Calculated properties

triclinic C<sub>18</sub>H<sub>28</sub>N<sub>4</sub>O<sub>2</sub>S<sub>2</sub>Si in P-1
functional: r2SCAN+rVV10
average Bader volume of N: 14.1 Å3
average Bader volume of H: 6.4 Å3
average Bader volume of Si: 2.6 Å3
average Bader volume of C: 9.4 Å3
average Bader volume of O: 12.8 Å3
average Bader volume of S: 33.8 Å3

rhombohedral RbBe<sub>2</sub>(BO<sub>3</sub>)F<sub>2</sub> in R32
functional: r2SCAN shifted to the HSE06 gap
n(0): 1.47
optical permittivity ε<sub>opt</sub>: 2.16
refractive index n (λ = 589 nm): 1.48
long-wavelength birefringence: 0.041
optical anisotropy Δn (589 nm): 0.043
Abbe no.: 100
observed: size of the birefringence = 0.078 (at 400 nm)

orthorhombic La<sub>4</sub>Ni<sub>3</sub>Rh in Pmm2
functional: DFT-r2SCAN
ε″ (interband, 3 eV): 15
ε″ (interband, 5 eV): 6.5

sillenite Bi<sub>12</sub>SiO<sub>20</sub>
functional: DFT-r2SCAN
conduction-band density-of-states effective mass: 2.4 m0
effective density of states at the conduction band edge at 300 K: 9.1e+19 cm^-3
energy offset of the second conduction band from the first: 0.00 eV
hole mass: 3.8 m0
hole density-of-states effective mass: 5.7 m0
VB effective density of states at 300 K: 3.4e+20 cm^-3